DFT results

Compound & Space group & Case & Functional & Result & measured \\
\hline
Cu₃Rh₅ & R3̄m & - & r2SCAN meta-GGA & density 11.23 g/cm³; energy above competing phases 32 meV/atom; states at Fermi level 0.89 per eV per atom & - \\
CaCdN & P4/nmm & no spin & r²SCAN+rVV10 & volume 17.3 Å³ per atom & - \\
HfCoGa5 & P4/mmm & pH: 7 & a Pourbaix diagram (r²SCAN, with tabulated energies of ions and oxides) & driving force to decompose in water at pH 7 and 0 V 1.64 eV per atom; share of its atoms other than O and H that dissolve or leave as gas at pH 7 and 0 V 14 %; volume of the solids with oxygen that it turns into at pH 7 and 0 V, over its own 1.5 & - \\
Ba3BiN & Pm-3m & - & r²SCAN+rVV10 & volume 33.5 Å³ per atom & - \\
SnPdF₈ & C2/m & - & rev-vdW-DF2 & formation energy -1.80 eV per atom & - \\
SrRu2Ge2 & I4/mmm & (001) surface & DFT (PBE) & surface energy 0.91 J/m² & - \\
InNi₂Gd₂ & Cmmm & - & r2SCAN meta-GGA & largest atomic moment 7.09 μB; magnetisation 0.00 T; size of the spin polarisation at Fermi level 0.0 %; lead of parallel spins over the best other order -6 meV per magnetic atom & - \\
MgYGeI(112̄0) slab & P3m1 & - & r2SCAN meta-GGA & surface energy 0.71 J/m² & - \\
CaF2-type nickel disilicide(110) slab & - & spin-unpolarized & DFT (PBE) & work function 4.59 eV & NiSi2 (Fm-3m): work function 5.03 eV \\
Hg₂CuTi & I4̄m2 & - & r2SCAN meta-GGA & net magnetic moment 0.00 μB per atom & - \\
Pd₂Ca₃ & R3̄ & interstitial hydrogen atom (Hᵢ) & r2SCAN meta-GGA & binding energy of one added H atom 0.67 eV; volume that one added H atom takes up -7.8 Å³; change of the cell's net moment with one H atom added 0.00 μB & - \\
CdCsSbSe₃ & P2₁/c & - & r²SCAN+rVV10 & formation energy -0.81 eV per atom & - \\